PBEsol predicts that ordered Cu2Zn0.5Cd0.5SnS4 (C2, #5) (-1% biaxial strain in the (001) plane) has an energy relative to the unstrained cell of 1.699 meV/atom and a mean in-plane stress, positive in tension of -1.267 GPa. PBEsol+DMFT predicts that TiMo2Se6 (P-31m, #162) has a largest lasting moment of a d shell in the paramagnet of 0.220 μB, a largest instantaneous moment of a d shell of 1.831 μB and a mass enhancement of the quasiparticles of 1.158. HSE06+D3(BJ) predicts that C16H6Cl2N4 (P2_1/c, #14) (at 1 GPa) (remark: doubtful: the cell may not be fully relaxed) has a calculated smallest direct gap of 2.319 eV and a hole mass (harmonic mean over directions) of 2.834 m_e. PET-OMat-S (machine-learned potential) predicts that SrGe2Te3 (P-3m1) has a formation energy of -0.57 eV per atom. PET-OMat-S (machine-learned potential) predicts that Nb2Ta6Sc (P-3m1, #164) has a volume of 18.8 Å³ per atom. PBEsol gives MnGe4 (Fmmm, #69) a magnetic moment of 0.00 μB per atom. PBEsol gives PtNi (Pmma, #51) (at 6 GPa) a magnetic moment of 0.48 μB per atom. Experimentally, PtNi (disordered, Fm-3m) at ambient pressure has a saturation moment per atom of 0.25 μB (disordered, vibrating sample magnetometer). r2SCAN+rVV10 predicts that Ag6Cu2Zn (Fmmm) has a formation energy of 0.04 eV per atom. WC gives Ni2FeTi (I4/mmm, #139) a magnetic moment of 0.57 μB per atom. LDA predicts that BiI (F-43m, #216) has a volume of 48.8 Å³ per atom. Experiment gives BiI (C2/m) a volume of 39.78 Å³/atom (diffraction). HISS predicts that C14H18Ag2Cl4N2 (C2/m, #12) (-1.5% biaxial strain in the (001) plane) (remark: doubtful) has an electron effective mass of 1.62 electron masses. MS-B86bl predicts that AlZnCo2Rh2Ti2 (Fmm2, #42) has a density of states within about 0.4 eV of the Fermi level of 0.602 states/eV per atom. rev-vdW-DF2 predicts that CrV6Ge (Pm-3, #200) (at 9 GPa) has a density of states within about 0.2 eV of the Fermi level of 0.808 states/eV per atom. HSE06 gives Sc2S2Te (Immm) (+3% biaxial strain in the (001) plane, other dimensions held) a calculated band gap of 1.90 eV. OFR2 predicts that WAl5 (R32) has a volume of 15.0 Å³ per atom. r²SCAN gives HfCa2GeO6 (I4/m, #87) a formation energy of -3.12 eV per atom.